Task: estimate the MACE-MPA-0 (machine-learned potential) result for Zn3O2Te (Imm2, orthorhombic).
Answer: volume 16.4 Å³ per atom

Task: estimate the DFT-PBEsol result for the Ni-Ti compound NiTi3 (R-3m, rhombohedral).
Answer: volume 14.9 Å³ per atom

Task: estimate the DFT (LDA) result for the zirconium cobalt germanide ZrCo6Ge6 (P6/mmm, hexagonal).
Answer: volume 12.5 Å³ per atom
Experimentally, it has a volume of 13.32 Å³/atom (diffraction).

Task: estimate the PW91 result for In2PAs (R3m).
Answer: volume 28.4 Å³ per atom